First-principles data

MoS2, doped with 10^19.5 cm⁻³ Nb, grown at 700 °C with anion share 0.7 by VASP (PBEsol) (remark: an upper limit) => log10 of the compensating charge per cm³ 12
(001)-oriented YBa2O3F surface (#129) by r2SCAN meta-GGA => ionization energy 4.11 eV
trirutile Ta2MgO6 by r2SCAN meta-GGA => energy of formation -3.13 eV/atom
TaFeMn2O6 (#146), neutral O vacancy by r2SCAN+U => change of the net moment by a vacancy 2 μB
TaK3S4 (#62), substitutional P on the S site by r2SCAN+rVV10, against HSE06's band edges => defect's donor level, below the conduction-band bottom 3.15 eV, defect's acceptor level, above the valence-band top 1.62 eV, defect's deepest level, from the nearer band edge 1.62 eV
crystal of CuGaO2 grown at anion share 0.9, copper share 1 and a temperature of 900 °C, with potassium doping of 10^15 per cm³ by VASP (PBEsol with hybrid band edges) => log10 of the compensating charge per cm³ 19.39
(001)-oriented CoUSb2 surface (#129) by RPBE => adsorption energy of H by RPBE 0.36 eV, adsorption energy of CO by RPBE -0.81 eV, adsorption energy of H less that of CO by RPBE 1.17 eV
PtGe2 (#58) by r2SCAN+rVV10 => volume 17.5 Å³/atom; vs expt.: volume = 17.39 Å³/atom (diffraction)
Pd3Ag/Pt(111) (ε = −1.5%, T = 120 °C) by RPBE => lowest exchange energy with the second layer 0.02 eV
ScBa3Po2Se3 (#193) by r2SCAN+rVV10 => density 6.28 g/cm³, energy above competing phases 5 meV/atom, cohesive energy 4.64 eV/atom, states at Fermi level 0.16 per eV per atom
TlTcO4Cl2 (I-4) by r2SCAN+rVV10 => net moment 0.00 μB/atom
WAg2S4 (#121) by HSE06 hybrid DFT => calculated band gap 2.11 eV
LuNa3Cl6 (#14) by r2SCAN with spin-orbit coupling, ΔSCF scaled to measurement => energy of Bi³⁺'s A band in absorption 3.82 eV
CuGaSe2, doped with 10^19 cm⁻³ Zn, grown at 800 °C with anion share 1 and copper share 1 by VASP (PBEsol) (remark: a lower limit) => log10 of the solubility per cm³ 21.50
Sm2Pr2O4Se3 (#38) by HSE06 hybrid DFT => density 6.72 g/cm³, energy above competing phases 7 meV/atom
Si:Ga ([Ga] = 2×10¹³ cm⁻³, strain ε = +0.32%) by VASP (r2SCAN) => binding energy 43.2 meV, freeze-out temperature 53.2 K
(0001)-oriented Ta3CsSe6 surface (#189) by DFT (PBE) => surface energy 0.18 J/m2
Os-covered Ru(0001) held at 200 °C under 100 Pa by our DFT code (PBE) => lowest exchange energy with the second layer -0.23 eV, barrier of OH + H 0.84 eV
RbSiHSe (#11) by r2SCAN+rVV10 => net moment 0.00 μB/atom
Au/Pd(100) (ε = −2%, T = 400 K, F = 0.2 ML/s) by VASP (PBE) => terrace barrier 0.552 eV, descent barrier 0.488 eV, log10 of the islands per cm² 12.01, seed left bare at 1 ML 1.11 %, atoms swapped into the seed 0.1 %
PaY2PO4 (#166) by r2SCAN meta-GGA => net moment 0.00 μB/atom
pyrochlore Ti2Y2O7 (#227) by a hybrid's calculation of manganese's light (HSE06 ΔSCF on r2SCAN+U's structure, scaled to measurement) => energy of Mn⁴⁺'s ²E line 1.87 eV
40 µm of 4H-SiC, doped to 2e15 cm⁻³ by Golden-rule ionisation rates on PBE orbitals with energies corrected to HSE06 => holes' ionisation threshold 4.32 eV
HgMgO2 (#166) by r2SCAN meta-GGA => net moment 0.00 μB/atom
Si:B ([B] = 10^20.4 cm⁻³) grown at 1200 °C by VASP (PBEsol with hybrid band edges) => log10 of the holes per cm³ 20.40, log10 of the solubility per cm³ 19.95, supersaturation 0.274 eV
Ti2HfBa3O9 (#164) by HSE06 hybrid DFT => calculated band gap 3.70 eV
Pa (Fm-3m) by r2SCAN meta-GGA => energy of formation 0.03 eV/atom
C: diamond with 3 C removed, in charge state −1, structure 22f734 by our DFT code (PBEsol) => energy from the start -1.66 eV
beta2-ThNa2F6 by r2SCAN meta-GGA => energy of formation -3.84 eV/atom
Sn site in silica chabazite with 3 Ge atoms by our DFT code (rVV10) => binding of H2O 79.4 kJ/mol, density 1.92 g/cm³, largest sphere that passes 3.6 Å
CsAgSc2S4 (R3m) by r2SCAN meta-GGA => density 4.08 g/cm³, cohesive energy 4.61 eV/atom
(001)-oriented NaTe2O4Cl surface (#123) by HSE06, with the vacuum from r2SCAN+rVV10 => ionisation energy by HSE06 8.16 eV, electron affinity by HSE06 6.78 eV